Computed values

Task: estimate the r2SCAN+U result for the protactinium plutonium oxide Pa3PuO8 (Pm-3m).
Answer: net spin moment 0.58 Bohr magnetons per atom

Q: What does DFT-r2SCAN give for Ba4Ag (Fdd2)?
A: The net spin moment is 0.13 Bohr magnetons per atom.

Task: estimate the DFT-r2SCAN result for intermetallic V2Fe3Zn (P4/mmm).
Answer: net spin moment 0.00 Bohr magnetons per atom

Q: What does DFT-r2SCAN give for B2EuO6Ti (R-3)?
A: The net spin moment is 0.70 Bohr magnetons per atom.

Q: What does r2SCAN+U give for La2NiMnO6 (C2/m)?
A: The net spin moment is 0.50 Bohr magnetons per atom.
As measured, La2NiMnO6 (P21/c) has a saturation moment per atom of 0.42 μB (polycrystal, magnetization at 5 K).

Q: What does DFT-r2SCAN give for BaRh2 (Fd-3m)?
A: The net spin moment is 0.17 Bohr magnetons per atom.

Task: estimate the DFT-r2SCAN result for the yttrium cobalt boride YCo4B (P6/mmm).
Answer: net spin moment 0.75 Bohr magnetons per atom
Experiment gives it a saturation moment per atom of 0.45 μB (4.2 K, magnetization isotherms up to 9 T).

Task: estimate the DFT-r2SCAN result for intermetallic Sc3AuZn (Cmcm).
Answer: net spin moment 0.00 Bohr magnetons per atom

Task: estimate the r2SCAN+U result for the magnesium plutonium oxide MgPuO4 (P21/c).
Answer: net spin moment 0.33 Bohr magnetons per atom

Task: estimate the DFT-r2SCAN result for the sodium yttrium fluoride Na3YF7 (Cm).
Answer: net spin moment 0.09 Bohr magnetons per atom

Q: What does r2SCAN+U+rVV10 give for the rubidium lithium manganese bromide Rb2LiMnBr5 (Cmc21)?
A: The net spin moment is 0.00 Bohr magnetons per atom.

Task: estimate the DFT-r2SCAN result for the copper platinum fluoride CuPtF6 (Cc).
Answer: net spin moment 0.12 Bohr magnetons per atom

Q: What does DFT-r2SCAN give for the silver plutonium fluoride Ag2PuF6 (Immm)?
A: The net spin moment is 0.00 Bohr magnetons per atom.

Task: estimate the DFT-r2SCAN result for intermetallic Zr4PdCu3 (Pmm2).
Answer: net spin moment 0.00 Bohr magnetons per atom

Q: What does DFT-r2SCAN give for the yttrium manganese germanide Y4Mn7Ge6 (Im-3m)?
A: The net spin moment is 0.00 Bohr magnetons per atom.

Q: What does r2SCAN+U give for LiCo2O4 (P2/m)?
A: The net spin moment is 0.00 Bohr magnetons per atom.

Task: estimate the DFT-r2SCAN result for intermetallic Sc3Cu2 (P4/mmm).
Answer: net spin moment 0.00 Bohr magnetons per atom

Q: What does DFT-r2SCAN give for CuK2O6Se2 (C2/m)?
A: The net spin moment is 0.00 Bohr magnetons per atom.

Task: estimate the r2SCAN+U+rVV10 result for Al2Br2Cl6Mn (C2/m).
Answer: net spin moment 0.00 Bohr magnetons per atom

Task: estimate the r2SCAN+U result for CuMgP2O7 (P-1).
Answer: net spin moment 0.00 Bohr magnetons per atom

Q: What does DFT-r2SCAN give for intermetallic Fe3Ni2 (Pmna)?
A: The net spin moment is 1.96 Bohr magnetons per atom.
In experiments on Fe0.6Ni0.4 (alloy, Fm-3m), the saturation moment per atom is 1.82 μB.

Q: What does DFT-r2SCAN give for CoPt3 (P-6m2)?
A: The net spin moment is 0.81 Bohr magnetons per atom.
Experiment gives Co0.25Pt0.75 (Pm-3m) a saturation moment per atom of 0.61 μB.

Task: estimate the DFT-r2SCAN result for intermetallic Zr3Zn3Al (Imm2).
Answer: net spin moment 0.13 Bohr magnetons per atom

Task: estimate the DFT-r2SCAN result for intermetallic CrCoPt2 (I4/mmm).
Answer: net spin moment 0.00 Bohr magnetons per atom

Task: estimate the DFT-r2SCAN result for intermetallic CoPd2Au (R-3m).
Answer: net spin moment 0.66 Bohr magnetons per atom

Task: estimate the DFT-r2SCAN result for intermetallic Cr3Pd12Cu (P4/mmm).
Answer: net spin moment 0.00 Bohr magnetons per atom

Q: What does DFT-r2SCAN give for intermetallic Y6RhZn (I4/mmm)?
A: The net spin moment is 0.00 Bohr magnetons per atom.

Task: estimate the r2SCAN+U result for the radium cobalt osmium oxide RaCoOsO6 (P312).
Answer: net spin moment 0.00 Bohr magnetons per atom

Task: estimate the r2SCAN+U+rVV10 result for the rubidium titanium chloride Rb3TiCl6 (C2/c).
Answer: net spin moment 0.10 Bohr magnetons per atom

Q: What does DFT-r2SCAN give for intermetallic Ti8Nb2Rh (C2/m)?
A: The net spin moment is 0.00 Bohr magnetons per atom.

Q: What does DFT-r2SCAN give for intermetallic BaLaAl (Imm2)?
A: The net spin moment is 0.00 Bohr magnetons per atom.

Q: What does r2SCAN+U give for CoFeF4 (P21/c)?
A: The net spin moment is 0.00 Bohr magnetons per atom.